First-principles data

compound, symmetry, case, functional, remark, result, expt.
ordered CdS0.25Te0.625Se0.125, P1, -, HSE06 hybrid DFT, -, mean interatomic distance between tellurium and its 4 nearest neighbouring atoms 2.835 Å, -
VIrSi, F-43m, -, mBEEF, -, formation enthalpy -0.68 eV atom⁻¹, -
K3InI4, I4/mmm, -, HSE06 hybrid DFT, -, calculated lowest direct bandgap 2.853 eV, -
Ag10InSn, C2/m, -3% biaxial strain in the (001) plane, DFT-LDA, doubtful, average DOS within approximately ±0.4 eV of the Fermi level 0.309 states/eV per atom, -
BaLaZnIn3, P3m1, -, DFT (PBEsol), -, formation enthalpy -0.48 eV atom⁻¹, -
CoPt2Al4, R-3m, +1.2% biaxial strain in the (0001) plane, DFT (PBEsol), -, average DOS within approximately ±0.2 eV of the Fermi level 0.191 states/eV per atom; total energy per atom referenced to zero strain 4.154 meV/atom; mean in-plane normal stress in the tension-positive convention 3.792 GPa, -
KLa2NbO6, C2/m, +1.5% biaxial strain in the (010) plane, r2SCAN meta-GGA, -, lowest optical-branch frequency at the BZ center (negative for an imaginary mode) 88.94 cm⁻¹, -
aluminum nitride, F-43m, -1.5% uniaxial strain along [111], DFT (PBEsol), -, lowest optical-branch frequency at the BZ center (negative for an imaginary mode) 657.8 cm⁻¹; Tr(κ_L)/3 at 300 K 298.8 W m-1 K-1; κ_L perpendicular to c at 300 K 293.8 W m-1 K-1; lattice thermal conductivity κ_L along c at 300 K 309.0 W m-1 K-1; average lattice thermal conductivity of the isotopically pure crystal at 300 K 299.4 W m-1 K-1, "unstrained AlN (P63mc): thermal conductivity = 285 W/(m K) (300 K), thermal conductivity = 170 W/(m K) (packaging ceramic)"
ordered LuIn1.5Ga1.5N4, P3m1, -, r2SCAN meta-GGA, -, harmonic average of the effective mass of holes over crystal directions 0.445 mₑ, -
RhAsSe, P213, at 5 GPa, r2SCAN meta-GGA, -, unit cell dimension a 5.905 Å; theoretical density 8.283 g/cm³; average nearest-neighbor distance ⟨d_NN⟩ 2.422 Å; minimum distance from Rh to its nearest neighbors 2.437 Å; longest Rh bond length in the first coordination shell 2.487 Å; (V − V_0)/V_0 -3.170 %, "RhAsSe (pyrite type, Pa-3) at ambient pressure: density = 8.16 g/cm³ (298 K, X-ray density)"
ordered Hf0.5Ti1.5Ga, P-3m1, -, DFT (PBEsol), -, B_0 129 GPa, -
ordered CaMg2Te0.5S2.5, C2/m, -, DFT (PBEsol), -, static ε_r 16.8, -
Rb4SSe, P4/mmm, -1% biaxial strain in the (001) plane, r2SCAN meta-GGA, without LO-TO splitting, highest optical phonon frequency at Γ 163 cm⁻¹, -
LaCr2Ge2C, P4/mmm, -, HSE06 hybrid DFT, -, calculated E_g 0.00 eV, -
CrPdFe4, F-43m, -, HSE06 hybrid DFT, -, average DOS within approximately ±0.4 eV of the Fermi level 0.336 states/eV per atom; spin polarisation in the vicinity of the Fermi level -18.17 %; largest atomic spin magnetic moment 3.866 Bohr magnetons, -
MnCo, Pm-3m, -, DFT (PBEsol), -, V/N 11.1 Å3/atom, -
TiIrRhCd, F-43m, -, DFT (PBEsol), -, lowest optical-branch frequency at the BZ center (negative for an imaginary mode) 162.7 cm⁻¹, -
ordered Mg0.4Hg0.2Zn0.4Te, R3m, +6.75% shear strain between [0001] and [11-20], DFT (PBEsol), -, total energy per atom referenced to zero strain 5.447 meV/atom; shear component of the stress tensor 0.824 GPa, -
Co2MnAl, P4/mmm, -, optB88-vdW, -, calculated E_g 0.00 eV, -
In2Au3As5, R3m, on the lattice of In2Au3Sb5, MACE-MPA-0 (machine-learned potential), -, lowest optical-branch frequency at the BZ center (negative for an imaginary mode) 21.36 cm⁻¹, -
boron monoselenide, R-3m, -, HSE06 hybrid DFT, -, calculated E_g 2.68 eV, -
MnSeF, P3m1, -, HSE06 hybrid DFT, doubtful: it includes the strain energy of another functional's geometry, formation enthalpy -1.49 eV atom⁻¹, -
chalcopyrite magnesium silicon arsenide, I-42d, -, HSEsol, -, calculated E_g 1.75 eV, band gap = 1.83 eV
TiGe, Cmcm, -, HSE06 hybrid DFT, doubtful, average Fermi velocity 3.280 10⁵ m/s, -
Ru3Al2Si, P4/mmm, on the lattice of Co3Al2Si, BEEF-vdW, -, calculated E_g 0.00 eV, -
NiZnTe, F-43m, -, DFT (PBEsol), -, formation enthalpy -0.21 eV atom⁻¹, -
KAu2PSe4, I222, at 6 GPa, SevenNet-l3i5 (machine-learned potential), doubtful: it relaxed to a cell whose proportions differ from the given one's by over 8%; without LO-TO splitting, highest optical phonon frequency at Γ 341 cm⁻¹, -
half-Heusler NbIrGe, F-43m, -, HSE06 hybrid DFT, -, V/N 17.7 Å3/atom, NbIrGe (Pnma): volume = 15.52 Å³/atom (diffraction)
Cu2AlSi2, P-3m1, -, r2SCAN meta-GGA, -, lowest optical-branch frequency at the BZ center (negative for an imaginary mode) -65.27 cm⁻¹, -
MgLaAu2Zn2, P-3m1, -, DFT (PBEsol), -, lowest optical-branch frequency at the BZ center (negative for an imaginary mode) 58.28 cm⁻¹, -
MgZnO2, R3m, at 5 GPa, HSE06 hybrid DFT, -, calculated E_g 3.50 eV, "MgZnO2 (alloy, P63mc): band gap = 4.5 eV (film)"
AgRhCuSi, F-43m, -, RPA@r2SCAN, -, formation enthalpy -0.06 eV atom⁻¹, -